| Crystal | Space group | System | measured | Functional | Remark | Result |
|---|---|---|---|---|---|---|
| hcp Ni | P6₃/mmc | biaxially strained by -1.5% in the (0001) plane | unstrained Ni (Fm-3m): ordered moment = 0.6 μB (for Ni, reduced to saturation at 0 K) | PBEsol | - | density of electronic states g(E) within roughly 0.2 eV on either side of the Fermi level 1.880 states/eV per atom; near-EF spin polarization -81.92 %; largest atomic spin magnetic moment 0.634 Bohr magnetons; total energy per atom referenced to zero strain 6.721 meV atom⁻¹; mean in-plane normal stress in the tension-positive convention -7.195 GPa |
| MnSnO₃ | R3c | - | - | PBE | doubtful | density of electronic states g(E) within roughly 0.2 eV on either side of the Fermi level 0.090 states/eV per atom |
| Ti3Bi | P63/mmc | - | - | r2SCAN | - | density of electronic states g(E) within roughly 0.2 eV on either side of the Fermi level 1.481 states/eV per atom |
| Sr₂Ni₂O₅ | P4/mmm | - | - | PBE | - | density of electronic states g(E) within roughly 0.2 eV on either side of the Fermi level 0.941 states/eV per atom; near-EF spin polarization -88.74 %; largest atomic spin magnetic moment 1.107 Bohr magnetons |
| AgCuAl | Imm2 | +1% axial strain in the [001] direction | - | PBE | - | density of electronic states g(E) within roughly 0.2 eV on either side of the Fermi level 0.234 states/eV per atom; mean carrier speed at the Fermi energy 10.89 10⁵ m/s; total energy per atom referenced to zero strain 0.061 meV atom⁻¹; axial stress under uniaxial loading (tensile positive) 0.310 GPa |
| β-Sn | I41/amd | +0.5% biaxial strain in the (110) plane | - | PBEsol | - | density of electronic states g(E) within roughly 0.2 eV on either side of the Fermi level 0.476 states/eV per atom; mean carrier speed at the Fermi energy 12.75 10⁵ m/s; total energy per atom referenced to zero strain 0.427 meV atom⁻¹; mean in-plane normal stress in the tension-positive convention 0.504 GPa |
| CrReS₆ | P4/m | with the lattice vectors of MoReS₆ | - | PBEsol | doubtful | density of electronic states g(E) within roughly 0.2 eV on either side of the Fermi level 0.488 states/eV per atom |
| HfNbC₂ | R3̄m | with the lattice vectors of TaNbC₂ | - | PBE | - | density of electronic states g(E) within roughly 0.2 eV on either side of the Fermi level 0.300 states/eV per atom; mean carrier speed at the Fermi energy 6.608 10⁵ m/s |
| TiNbAl6 | C2/m | - | - | rev-vdW-DF2 | - | density of electronic states g(E) within roughly 0.2 eV on either side of the Fermi level 0.329 states/eV per atom |
| Ag₃Cu₃SnSb | Pmm2 | at a pressure of 16 GPa | - | PBE | - | density of electronic states g(E) within roughly 0.2 eV on either side of the Fermi level 0.210 states/eV per atom |
| ordered Co₂Hf₀.₅Zr₀.₅Si₂ | C2/m | biaxially strained by +1% in the (100) plane | - | optB88-vdW | - | density of electronic states g(E) within roughly 0.2 eV on either side of the Fermi level 0.566 states/eV per atom |
| Zn₄ZrSb₂As₂ | P4/mmm | biaxially strained by -3% in the (001) plane | - | PBE | - | density of electronic states g(E) within roughly 0.2 eV on either side of the Fermi level 0.364 states/eV per atom; mean in-plane normal stress in the tension-positive convention -3.634 GPa |
| Ta₂NbGe₃ | P3̄m1 | - | - | LDA | - | density of electronic states g(E) within roughly 0.2 eV on either side of the Fermi level 0.649 states/eV per atom |
| ZnHgSe2 | P4/mmm | at 1.5 GPa | - | PBE | - | density of electronic states g(E) within roughly 0.2 eV on either side of the Fermi level 0.330 states/eV per atom; mean carrier speed at the Fermi energy 7.135 10⁵ m/s |
| TiSi | Cmmm | - | - | PBEsol | - | density of electronic states g(E) within roughly 0.2 eV on either side of the Fermi level 0.568 states/eV per atom |
| HgSnSe₂ | R3̄m | - | - | r2SCAN+rVV10 | - | density of electronic states g(E) within roughly 0.2 eV on either side of the Fermi level 0.381 states/eV per atom; mean carrier speed at the Fermi energy 6.261 10⁵ m/s |
| HfWNbC₃ | P3m1 | with the lattice vectors of HfWVC₃ | - | PBE | - | density of electronic states g(E) within roughly 0.2 eV on either side of the Fermi level 0.327 states/eV per atom; isotropically averaged Drude plasma energy 4.808 eV; in-plane Drude plasma frequency 4.699 eV; unscreened plasma frequency along c 5.018 eV; product of resistivity and electron mean free path, averaged over directions 12.69 10⁻¹⁶ Ω m²; resistivity–mean free path product in the basal plane 12.89 10⁻¹⁶ Ω m² |
| rutile-type CuF₂ | P4₂/mnm | - | CuF2 (monoclinic distorted rutile, P21/c): ordered moment = 0.75 μB (for Cu, neutron powder diffraction) | r2SCAN+D3(BJ)-ATM | - | density of electronic states g(E) within roughly 0.2 eV on either side of the Fermi level 0.427 states/eV per atom; near-EF spin polarization -100 %; largest atomic spin magnetic moment 0.771 Bohr magnetons |
| LiNbO3-type InFeO₃ | R3c | biaxially strained by +1% in the (112̄0) plane | - | PBEsol | not the ground state | density of electronic states g(E) within roughly 0.2 eV on either side of the Fermi level 0.746 states/eV per atom; near-EF spin polarization -65.70 %; largest atomic spin magnetic moment 2.775 Bohr magnetons |
| MoAsI | R3m | +1% axial strain in the [11̄00] direction | - | r2SCAN+rVV10 | - | density of electronic states g(E) within roughly 0.2 eV on either side of the Fermi level 0.220 states/eV per atom; mean carrier speed at the Fermi energy 3.479 10⁵ m/s |
| Ba2FeNbO6 | P4/mmm | +2% biaxial strain in the (001) plane | - | PW91 | - | density of electronic states g(E) within roughly 0.2 eV on either side of the Fermi level 0.232 states/eV per atom; near-EF spin polarization -35.55 %; largest atomic spin magnetic moment 3.590 Bohr magnetons |
| Ti4CN3 | Cmmm | +1% biaxial strain in the (100) plane | - | TPSS | - | density of electronic states g(E) within roughly 0.2 eV on either side of the Fermi level 0.377 states/eV per atom |
| CuGe₃Te₄ | Cmmm | at a pressure of 6 GPa | - | r2SCAN | - | density of electronic states g(E) within roughly 0.2 eV on either side of the Fermi level 0.339 states/eV per atom |
| ordered Zr₀.₅Ti₀.₅WSi₂ | Pm | +1.5% biaxial (001) strain at constant perpendicular cell length | - | r2SCAN | - | density of electronic states g(E) within roughly 0.2 eV on either side of the Fermi level 0.623 states/eV per atom |